{"formula": "NaH2N", "sg": "C2", "xc": "MACE-MPA-0 (machine-learned potential)", "average volume per atom [Å3/atom]": 11.4, "experiment": "NaH2N (Fddd): volume = 11.79 Å³/atom (diffraction)"}